Compound & Symmetry & Theory & Result & experiment \\
\hline
CuMnTi & P4/nmm, tetragonal & r²SCAN & maximum local magnetic moment 3.71 Bohr magnetons; magnetisation μ0M 0.00 T; modulus of the electron spin polarization P(EF) 0.0 %; min(E_non-FM) − EFM -234.5 meV per magnetic atom & - \\
CrMn2NaO6 & P63/m, hexagonal & r2SCAN+rVV10 & crystal density 3.91 g/cm^3; energy above the lowest-energy combination of other phases 7 meV atom⁻¹; E_coh 5.08 eV atom⁻¹ & - \\
NiBaF5 & P42/mmc, tetragonal & r2SCAN+U & crystal density 3.90 g/cm^3; energy above the lowest-energy combination of other phases 73 meV atom⁻¹ & - \\
CoGdB2 & Pnma, orthorhombic & r²SCAN & crystal density 8.45 g/cm^3; E_coh 5.71 eV atom⁻¹ & - \\
chalcopyrite zinc germanium phosphide & - & HSE & theoretical bandgap energy 1.89 eV & band gap 2.05 eV (experimental pseudodirect gap quoted from Landolt-Börnstein) \\
AuPtPd2 & R-3m, rhombohedral & r²SCAN & crystal density 16.06 g/cm^3; E_coh 4.36 eV atom⁻¹; D(EF) 1.12 per eV per atom & - \\
Si2CNCl & Pca21, orthorhombic & a learned potential, which relaxed it where DFT didn't & V (MLIP-relaxed) 14.16 Å³ per atom; ML-potential formation energy at its own relaxed geometry -0.896 eV atom⁻¹; ML-predicted energy above hull at the ML-relaxed geometry 66 meV atom⁻¹ & - \\
TiNiN2 & I41/amd, tetragonal & r²SCAN & cell volume per atom 9.2 Å³ per atom & - \\
CrBe2SrN4 & P31c, trigonal & r²SCAN & enthalpy of formation -0.95 eV atom⁻¹ & - \\
Mn7PoO12 & Pmm2 & r²SCAN & cell volume per atom 10.6 Å³ per atom & - \\
Mg2Cd2O3(OH)2 & P-3m1 & r2SCAN+rVV10 & bulk modulus B0 97 GPa & - \\
Ir3RhCo2Fe2 & P4mm, tetragonal & r²SCAN & crystal density 14.75 g/cm^3; energy above the lowest-energy combination of other phases 53 meV atom⁻¹; E_coh 5.77 eV atom⁻¹; D(EF) 0.71 per eV per atom & - \\
TlCsF3 & Fm-3m, cubic & r²SCAN & bulk modulus B0 36 GPa & - \\
Lu7AlC2 & Fm-3m & r²SCAN & total magnetic moment per atom 0.36 μB per atom & - \\
LaVO3 (lanthanum vanadite) & R-3c, rhombohedral & GGA-PBEsol & crystal density 6.85 g/cm^3; D(EF) 0.51 per eV per atom & - \\
BiAgBa & P-6m2, hexagonal & r²SCAN & total magnetic moment per atom 0.00 μB per atom & - \\
BAsTe3 & Pc & r2SCAN+rVV10 & cell volume per atom 32.7 Å³ per atom & - \\
Li3NbO4 & I-42m & r²SCAN & cell volume per atom 11.3 Å³ per atom & Li3NbO4 (C2/m): volume 9.48 Å³/atom (300 K, diffraction) \\
Rb2PbF6 & Fm-3m & r2SCAN+rVV10 & crystal density 5.00 g/cm^3 & - \\
Re4HfGd & P63mc, hexagonal & r²SCAN & theoretical bandgap energy 0.00 eV & - \\
Mn2CoGa & R-3m & r²SCAN & enthalpy of formation -0.18 eV atom⁻¹ & - \\
RaRb4As2 & Pnma, orthorhombic & r2SCAN+rVV10 & cell volume per atom 41.0 Å³ per atom & - \\
RuCr2TlO8 & C2/m, monoclinic & r²SCAN & cell volume per atom 15.4 Å³ per atom & - \\
CuBe2BS4 & I-4 & GGA-PBE & theoretical min. direct gap 2.03 eV & - \\
BeLiSb & P63mc, hexagonal & r2SCAN+rVV10 & total magnetic moment per atom 0.00 μB per atom & - \\
Fe3Al2B3O12 & Ia-3d & r2SCAN+U & bulk modulus B0 248 GPa & - \\
OsKBr5 & Cmmm, orthorhombic & r²SCAN & total magnetic moment per atom 0.00 μB per atom & - \\
Cs2RbAgF6 & Fm-3m & r2SCANh & cell volume per atom 20.6 Å³ per atom & - \\
TlSe-type thallium indium disulfide & I4/mcm, tetragonal & HSE & theoretical bandgap energy 1.40 eV & TlInS2 (C2/c): band gap 2.2 eV (indirect) \\
RbTe & P-62m, hexagonal & r2SCAN+rVV10 & shear modulus of elasticity 7 GPa; Young's modulus (Y) 17 GPa & - \\
NaFeO2 & Fd-3m & r2SCAN+U & theoretical min. direct gap 2.02 eV & - \\
NaLaLu2O5 & Cm & r2SCAN+rVV10 & cell volume per atom 14.9 Å³ per atom & - \\